Simulation summary

crystal & symmetry & case & functional & remark & result & measured \\
\hline
Ba$_{2}$SrCaSn$_{4}$O$_{12}$ & I4/mmm & - & rigid-ion Morse (force field) & - & mean atomic volume 13.6 Å3/atom & - \\
Co (cobalt) & Fm$\bar{3}$m & (110) facet, film 9.8 angstroms in thickness & GGA-PBEsol & doubtful: it includes the strain energy of another functional's geometry & surface energy γ 3.39 J/m2 & Co (Fm-3m): mean surface energy = 2.282 J/m² (high temperature, near melting point) \\
vacancy-ordered double perovskite cesium hexachlorostannate(111) slab & - & film 6.2 angstroms in thickness & r²SCAN & - & calculated smallest direct gap 3.519 eV & bulk Cs2SnCl6 (cubic vacancy-ordered double perovskite, Fm-3m): optical gap = 3.97 eV (powder, UV-visible reflectance/absorption) \\
Ti$_{4}$C$_{3}$ & R$\bar{3}$m & Hg at the Ti position (Hg$_\text{Ti}$) (site 2 of 2), sublattice concentration 1/16 & GGA-PBEsol & doubtful & DOS within ~0.4 eV of E$_{F}$ 0.583 states/eV per atom & - \\
In$_{2}$Ga$_{2}$P$_{3}$As & Cmm2 & - & GFN1-xTB (tight binding) & - & elastic Debye temperature θ$_{D}$ 284.8 K & - \\
NiCu(001) slab & P4/nmm & film 7.0 angstroms in thickness & WC & - & net magnetic moment μ 0.20 μ_B/atom & - \\
Mg$_{3}$ZnS$_{4}$ & P4/mmm & - & MACE-MPA-0 (machine-learned potential) & - & enthalpy of formation -1.19 eV per atom & - \\
Ni$_{2}$GeSi(110) slab & Pmm2 & film 9.0 angstroms in thickness & LDA & - & DOS within ~0.2 eV of E$_{F}$ 0.286 states/eV per atom & - \\
HgSe (mercury selenide) & P3$_{2}$21 & Zn at the Hg position (Zn$_\text{Hg}$), sublattice concentration 1/12 & GGA-PBE & - & energy of substitution -0.59 eV & - \\
NbVO$_{4}$ & F222 & - & SevenNet-l3i5 (machine-learned potential) & doubtful: the cell and its end members may not have kept one structure & E$_{mix}$ (ref. NbO$_{2}$ and VO$_{2}$, both I41/amd) -157.5 meV atom⁻¹ & - \\
ZrTiN$_{2}$(11$\bar{2}$0) slab & P$\bar{6}$m2 & film 7.7 angstroms in thickness & GGA-PBE & - & average distance from each atom to its closest neighbor 2.081 Å; film thickness measured between the outermost atomic centers 6.237 Å; separation of the closest pair of atoms 1.974 Å & - \\
zinc-blende GaAs & F-43m & (110) surface, 16.3 Å film & GGA-PBEsol & - & electron affinity 4.11 eV & electron affinity = 4.07 eV (single crystal, (110) face, photoelectric threshold minus gap) \\